{"compound": "ZnMg2As2", "space_group": "P3m1, #156", "system": "Cd(Zn) defect, 1/6 substitution", "method": "HSE06", "theoretical maximum bandgap in the neighbourhood of the Fermi energy [eV]": 1.163, "theoretical occupied-unoccupied gap [eV]": 1.163}
{"compound": "thortveitite-type indium germanate", "system": "Ca(In) defect, 1/6 substitution", "observed": "undoped In2Ge2O7 (C2/m): band gap = 4.43 eV", "method": "evGW0@r2SCAN", "remark": "doubtful", "theoretical maximum bandgap in the neighbourhood of the Fermi energy [eV]": 2.315}
{"compound": "Mg2NaKP2", "space_group": "P4mm, #99", "system": "As(P) defect (site 2 of 2), 1/8 substitution", "method": "TPSSh", "theoretical maximum bandgap in the neighbourhood of the Fermi energy [eV]": 2.097, "theoretical occupied-unoccupied gap [eV]": 2.097}
{"compound": "ordered AlP0.25Sb0.75", "space_group": "R3m, #160", "method": "DD-r2SCANH+SOC", "theoretical maximum bandgap in the neighbourhood of the Fermi energy [eV]": 0.955, "theoretical occupied-unoccupied gap [eV]": 0.955}
{"compound": "AlGa3B4N8", "space_group": "P3m1, #156", "system": "Si(B) defect (site 2 of 4), 8.33% Si substitution", "method": "HSE06", "remark": "doubtful: the moment doesn't fit the electron count, so bands are partly filled on this k-mesh", "theoretical maximum bandgap in the neighbourhood of the Fermi energy [eV]": 3.916, "theoretical occupied-unoccupied gap [eV]": 0.000, "M_tot per cell [Bohr magnetons]": 0.773, "largest single-site spin moment (m_max) [Bohr magnetons]": 0.031}
{"compound": "ordered GaP0.5As0.5", "space_group": "Pmc21, #26", "observed": "GaP0.5As0.5 (alloy, F-43m): band gap = 2.0 eV (300 K)", "method": "optB86b-vdW", "theoretical maximum bandgap in the neighbourhood of the Fermi energy [eV]": 0.904, "theoretical occupied-unoccupied gap [eV]": 0.904}
{"compound": "PtSn3S4Se4", "space_group": "P1, #1", "system": "Va(Se)^× defect (site 1 of 4), 24-atom host supercell", "method": "HSEsol", "theoretical maximum bandgap in the neighbourhood of the Fermi energy [eV]": 1.182, "theoretical occupied-unoccupied gap [eV]": 1.182}
{"compound": "Zn2Hg2MgTe5", "space_group": "R3m, #160", "system": "Ga(Hg) defect (site 1 of 2), 1/8 substitution", "method": "HSE06", "theoretical maximum bandgap in the neighbourhood of the Fermi energy [eV]": 0.740, "theoretical occupied-unoccupied gap [eV]": 0.000}
{"compound": "Pt3SnS8", "system": "2D sheet", "method": "HSE06", "theoretical maximum bandgap in the neighbourhood of the Fermi energy [eV]": 2.356, "theoretical occupied-unoccupied gap [eV]": 2.356}
{"compound": "cubic hafnium(IV) nitride", "system": "Te(Hf) defect, 1/24 substitution", "observed": "undoped Hf3N4 (cubic (c-Hf3N4), I-43d): band gap = 1.8 eV", "method": "r2SCAN+rVV10", "theoretical maximum bandgap in the neighbourhood of the Fermi energy [eV]": 1.359, "theoretical occupied-unoccupied gap [eV]": 1.359}
{"compound": "Zn3MgSeTe3", "space_group": "Cm, #8", "system": "Va(Zn)^× defect (next to 4 Te), 32-atom host supercell", "method": "PBEsol", "theoretical maximum bandgap in the neighbourhood of the Fermi energy [eV]": 0.923, "theoretical occupied-unoccupied gap [eV]": 0.000}
{"compound": "FePdCl4", "space_group": "I-4, #82", "method": "HSE06", "remark": "doubtful: the result may owe much to the strain of another method's geometry", "theoretical maximum bandgap in the neighbourhood of the Fermi energy [eV]": 1.377, "theoretical occupied-unoccupied gap [eV]": 1.377}
{"compound": "Zn8S3Se3Te2", "space_group": "P3m1, #156", "system": "Se(Te)^× defect (site 1 of 2), 48-atom host supercell", "method": "HSE06", "theoretical maximum bandgap in the neighbourhood of the Fermi energy [eV]": 1.272, "theoretical occupied-unoccupied gap [eV]": 1.272}
{"compound": "cadmium germanium phosphide chalcopyrite", "system": "Ta(Ge) defect, 1/8 substitution", "observed": "undoped CdGeP2 (chalcopyrite, I-42d): band gap = 1.8 eV (298 K)", "method": "HISS", "theoretical maximum bandgap in the neighbourhood of the Fermi energy [eV]": 1.085, "theoretical occupied-unoccupied gap [eV]": 1.085, "M_tot per cell [Bohr magnetons]": 1, "largest single-site spin moment (m_max) [Bohr magnetons]": 0.519}
{"compound": "ZnGePAs", "space_group": "I212121", "method": "HSE06", "theoretical maximum bandgap in the neighbourhood of the Fermi energy [eV]": 1.633, "theoretical occupied-unoccupied gap [eV]": 1.633}
{"compound": "SnAl2CdO6", "space_group": "R3, #146", "system": "Va(Sn)^× defect, 40-atom host supercell", "method": "TASK", "theoretical maximum bandgap in the neighbourhood of the Fermi energy [eV]": 3.289, "theoretical occupied-unoccupied gap [eV]": 0.000}